First-principles data

hexagonal CsNdS$_2$ in P6$_3$/mmc, no. 194 was studied in r2SCAN, where its volume per atom equals 31.2 A^3/atom.
tetragonal B$_2$NbTi$_2$ in P4/mbm, no. 127 was studied in HSE06, where its volume per atom equals 11.9 A^3/atom.
hexagonal AsGeLa$_2$Pd$_2$ in P$\bar{6}$m2, no. 187 (at 1 GPa) was studied in r²SCAN+D3(BJ)-ATM+SOC, where its volume per atom equals 22.3 A^3/atom.
Within LDA, tetragonal Mg$_2$SeTe in P$\bar{4}$m2, no. 115 is found to have a volume per atom of 28.6 A^3/atom.
BaSr3O4 in Pm-3m (at 8 GPa) was studied in MS-B86bl, where its volume per atom equals 17.3 A^3/atom.
Within r2SCAN, orthorhombic Br$_3$CsPb in Pnma, no. 62 (+0.8% uniaxial strain along [001]) is found to have a volume per atom of 38.6 A^3/atom. In experiments on unstrained Br3CsPb (Pnma), the volume is 39.83 Å³/atom (diffraction).
Within r2SCAN, orthorhombic CuMo in Pmma, no. 51 is found to have a volume per atom of 13.7 A^3/atom.
LaMn2Ga2 in I4/mmm was studied in r²SCAN+rVV10 (remark: not the ground state), where its volume per atom equals 20.3 A^3/atom.
Within r2SCAN, MgGeBi2 in I-42d is found to have a volume per atom of 34.3 A^3/atom.
Within PET-OMat-S (machine-learned potential), orthorhombic AlNOZn in Pmc2$_1$, no. 26 is found to have a volume per atom of 11.4 A^3/atom.
monoclinic PoSe$_2$ in C2/m, no. 12 was studied in HSE06+D3(BJ), where its volume per atom equals 27.0 A^3/atom.
Within MACE-MPA-0 (machine-learned potential), tetragonal PdPtSi$_4$ in P4/mmm, no. 123 (at 5 GPa) is found to have a volume per atom of 15.9 A^3/atom.
Within TM, orthorhombic AuTa$_3$ in Cmmm, no. 65 is found to have a volume per atom of 17.5 A^3/atom. When AuTa3 (Pm-3n) is measured, the volume is 17.78 Å³/atom (diffraction).
Within LDA, monoclinic AgAlSe$_3$Zn in Cm, no. 8 is found to have a volume per atom of 23.0 A^3/atom.
Within r2SCAN, Ti2Re in P-3m1 is found to have a volume per atom of 15.6 A^3/atom.
Within PET-OMat-S (machine-learned potential), trigonal AlO$_3$Pb in P$\bar{3}$1m, no. 162 is found to have a volume per atom of 15.6 A^3/atom.